First-principles data

orthorhombic MgGeN2 in Pna21, (100) surface | r2SCAN+rVV10 | ionization potential (IP): 5.01 eV
Ge1 Si1 Ti2 in P2_1/m, no. 11, (011) slab | DFT (r2SCAN) | vacuum work function: 4.07 eV
LSO (lutetium oxyorthosilicate) | DFT (r2SCAN) | B_0: 110 GPa [experiment: bulk modulus = 113 GPa (polycrystal, 295 K, impulse excitation)]
Ge7 In1 Zr4 in Pmm2, no. 25 | DFT (r2SCAN) | density: 7.30 g/cm^3 | energy relative to the most stable decomposition products: 19 meV/atom | cohesive energy per atom: 4.96 eV atom⁻¹ | electronic density of states at the Fermi level N(E_F): 0.23 per eV per atom
S1 Se1 Si1 in C2/m, no. 12, (101) slab | r2SCAN+rVV10 | ionization potential (IP): 6.23 eV
bct indium, (101) slab | DFT (r2SCAN) | surface energy γ: 0.35 J m⁻² [experiment: In (I4/mmm): mean surface energy = 0.63 J/m² (generally measured just below melting point)]
chalcopyrite copper gallium selenide in I-42d, no. 122 | r2SCAN+rVV10 | theoretical direct band gap: 0.57 eV [experiment: band gap = 1.7 eV (chalcopyrite, direct)]
LiGaGe-type LiBeSb in P63mc | HSE06+D3 | volume per atom: 15.6 Å³/atom [experiment: volume = 16.78 Å³/atom (diffraction)]
Al1 Bi2 Br1 Cl4 Se2 in P-1, no. 2, (101) slab | r2SCAN+rVV10 | surface energy γ: 0.19 J m⁻²
SiTeS in P21/c, (100) surface | r2SCAN+rVV10 | ionization potential (IP): 5.83 eV
Ca3MgSe4 in Pm-3m, (110) surface | r2SCAN+rVV10 | surface energy γ: 0.75 J m⁻²
Zr2NiP in P21/m | r2SCAN, from the optical spectrum | Drude plasma energy ħω_p: 3.11 eV
S6 Sc4 Y1 in Cmcm, no. 63 | DFT (r2SCAN) | volume per atom: 19.3 Å³/atom
Ba1 Li2 Pb3 in P6/mmm, no. 191 | DFT (r2SCAN) | modulus of elasticity in shear: 16 GPa | E-modulus: 40 GPa
Hg1 Rh4 Sc3 in R-3m, no. 166 | DFT (r2SCAN) | density: 9.44 g/cm^3 | energy relative to the most stable decomposition products: -10 meV/atom | cohesive energy per atom: 5.14 eV atom⁻¹ | electronic density of states at the Fermi level N(E_F): 0.24 per eV per atom
As4 Si3 in P-43m, no. 215 | r2SCAN+rVV10 | enthalpy of formation: -0.05 eV atom⁻¹
BNGS in P321, no. 150 | DFT (r2SCAN) | density: 5.03 g/cm^3 | energy relative to the most stable decomposition products: -14 meV/atom | cohesive energy per atom: 5.93 eV atom⁻¹
RbLi2P in Pmmn | hybrid DFT (HSE06) | theoretical direct band gap: 1.56 eV
N2 Nb1 O2 Ta1 in P2_1, no. 4 | DFT (r2SCAN) | magnetic moment: 0.00 μB/atom
Mg2 N3 Nb1 in C2/c, no. 15 | DFT (r2SCAN) | phonon thermal conductivity κ_ph in the direction where it is highest, from the Boltzmann equation with r2SCAN at 300 K: 31.97 W m⁻¹ K⁻¹
Mg2ZnS3 in Cmc21, temperature: 300 | Boltzmann equation in r2SCAN | r2SCAN BTE lattice thermal conductivity at 300 K, averaged over x, y and z: 14.23 W m⁻¹ K⁻¹ | lattice thermal conductivity along the least conductive direction at 300 K (r2SCAN): 13.1 W m⁻¹ K⁻¹ | lattice thermal conductivity anisotropy ratio κ_max/κ_min at 300 K (BTE, r2SCAN): 1.21 | mean ratio of phonon line width to phonon frequency at 300 K (DFT-BTE, r2SCAN): 0.87 % | off-diagonal fraction κ_OD/κ_L at 300 K (BTE, r2SCAN): 1.18 %
Fe2 O5 Sr3 in Immm, no. 71 | HSE06, on the structure from r2SCAN+U | optical permittivity ε_opt: 4.39
Al1 Ca1 Pt1 in Pnma, no. 62 | DFT (r2SCAN) | density: 7.31 g/cm^3 | energy relative to the most stable decomposition products: -17 meV/atom | cohesive energy per atom: 4.82 eV atom⁻¹ | electronic density of states at the Fermi level N(E_F): 0.42 per eV per atom
Se1 Y2 in R-3m, no. 166 | DFT (r2SCAN) | modulus of elasticity in shear: 25 GPa | E-modulus: 66 GPa